Computed values

Compound & Space group & Case & lab value & Method & Remark & Highest Γ-point phonon frequency [1/cm] \\
\hline
LaIn2BiTe4 & P2/m, No. 10 & (001) plane strained biaxially by +3.6%, remaining dimensions unchanged & - & BEEF-vdW & doubtful: differences from other cells or methods may come from unequal k-meshes, smearings or other settings; without LO-TO splitting & 119 \\
Pb2SeTe & P3m1 & at 0.5 GPa & - & DFT (PBEsol) & without LO-TO splitting & 142 \\
Zr2AuC & P63/mmc & - & - & DFT (PBEsol) & without LO-TO splitting & 538 \\
VGe & P2_13, No. 198 & constrained to the RuGe lattice & - & DFT (PBEsol) & without LO-TO splitting & 333 \\
CuTaAl6 & P4/mmm & - & - & PET-MAD-S 1.6 (machine-learned potential) & without LO-TO splitting & 359 \\
GaAl2PAs2 & I-4m2, No. 119 & - & - & PET-MAD-S 1.6 (machine-learned potential) & without LO-TO splitting & 412 \\
Ti4N4At3Br & Fmm2, No. 42 & - & - & rVV10 & without LO-TO splitting & 734 \\
TiSi4C5 & I-4m2 & - & - & GFN1-xTB (tight binding) & without LO-TO splitting & 770 \\
Ba2Co3S5 & Cmmm, No. 65 & - & - & r2SCAN meta-GGA & not the ground state; without LO-TO splitting & 372 \\
Cs4KCuO2Se & P4/mmm, No. 123 & - & - & r2SCAN+D4 & without LO-TO splitting & 621 \\
zircon-type LuVO4 & I41/amd & +1.6% biaxial strain in the (001) plane & unstrained LuVO4 (I41/amd): highest zone-centre phonon = 901 cm⁻¹ (Raman) & HSE06 hybrid DFT & without LO-TO splitting & 928 \\
MgCaO2 & R-3m, No. 166 & - & - & LDA+U & without LO-TO splitting & 528 \\
Ba2GaO3Br & P4/nmm & - & - & MACE-MPA-0+D3(BJ) (machine-learned potential) & without LO-TO splitting & 571 \\
LaPdGe & I4_1md, No. 109 & - & - & r2SCAN meta-GGA & without LO-TO splitting & 225 \\
3R beta-CuCNS & - & - & highest zone-centre phonon = 2173 cm⁻¹ (3-layer polytype, powder, Raman) & r2SCAN meta-GGA & without LO-TO splitting & 2230 \\
As4Se5 & P21/m & at 1.5 GPa & - & r2SCAN+D3(BJ) & without LO-TO splitting & 258 \\